Simulation summary

With EAM (force field), we obtain for Fe2PdNi in P4/mmm (-1.5% biaxial strain in the (001) plane) an elastic strain energy of 2.242 meV/atom and a mean biaxial stress (tension positive) of -2.020 GPa.
When Bi2Mg2Ba (P-3m1) is measured, the volume is 33.63 Å³/atom (diffraction). With revPBE+D3(BJ), we obtain for trigonal Bi2Mg2Ba in P-3m1 (remark: doubtful: the cell isn't fully relaxed) a volume of 33.7 Å^3/atom.
With GGA-PBEsol, we obtain for rhombohedral Al2ScYN4 in R-3m a ΔH_f of -1.51 eV/atom.
Calculations on hexagonal MoTiN2 in P-6m2 with GGA-PBEsol yield a density of states N(E) averaged over approximately E_F ± 0.2 eV of 0.599 states/eV per atom and an average band velocity magnitude at E_F of 2.557 10⁵ m/s.
With MACE-MPA-0 (machine-learned potential), we obtain for rhombohedral ordered Mg0.5Zn0.5O in R3m a minimum optical phonon frequency ω_min at the Γ point (imaginary modes negative) of 118.1 1/cm.
Calculations on rhombohedral Nb3BaO6 in R3m (uniaxial strain ε = +0.5% along [0001]) with GGA-PBE yield a calculated band gap E_g of 0.00 eV.
With GGA-PBEsol, we obtain for beta-tin(IV) nitride in P63/m a volume of 16.6 Å^3/atom.
With GGA-PBEsol, we obtain for orthorhombic Mn2Ca3O7 in Cmcm (biaxial ε_∥ = -3.6%, (001) plane) a maximum first-shell bond length around manganese of 1.879 Å and an out-of-plane strain normal to (001) of 2.798 %.
With WC, we obtain for tetragonal Mn3Fe13 in P4/mmm a density of states N(E) averaged over approximately E_F ± 0.4 eV of 1.123 states/eV per atom, a spin polarization near the Fermi level of 43.13 % and a max. atomic spin moment m_s of 2.338 μ_B.
Calculations on tetragonal Sr2H2ClBr in P4mm (uniaxial strain ε = -0.8% along [100]) with LDA yield a volume of 19.1 Å^3/atom.
With GGA-PBEsol, we obtain for trigonal PdCo2Fe3 in P-3m1 a ΔH_f of 0.07 eV/atom.
With GGA-PBEsol, we obtain for monoclinic TiTa5C6 in C2/m (biaxial ε_∥ = +2.4%, (001) plane) a lattice parameter a of 13.95 Å, a b-axis length of 3.204 Å, a lattice parameter c of 6.179 Å, a mass per unit volume of 12.70 g cm⁻³, an average nearest-neighbor distance of 2.218 Å and a shortest Ti–neighbor distance in the first coordination shell of 2.212 Å.